First-principles data

PET-MAD-S 1.6 (machine-learned potential) gives In₂TeS (Pmn2₁) (remark: doubtful: it relaxed to a cell whose proportions differ from the given one's by over 8%) a transverse speed of sound in a polycrystal of 1.724 km/s and an elastic Debye temperature of 184.4 K.
r2SCAN predicts that the gallium aluminum nitride GaAlN₂ (R3̄m) (+0.8% [112̄0] uniaxial strain) has an energy relative to the unstrained cell of 0.809 meV/atom and a uniaxial stress, positive in tension of 3.764 GPa.
PBEsol gives Si₇Ge (P4̄3m) a highest zone-centre vibration of the computed cell of 496.9 cm⁻¹ and an energy of mixing from Ge and Si in the Fd-3m structure of 4.821 meV/atom.
MACE-MPA-0+D3(BJ) (machine-learned potential) predicts that the potassium thallium oxide KTlO (R3̄m) has a volume of 23.0 Å³ per atom. In experiments on KTlO (C2/m), the volume is 23.41 Å³/atom (diffraction).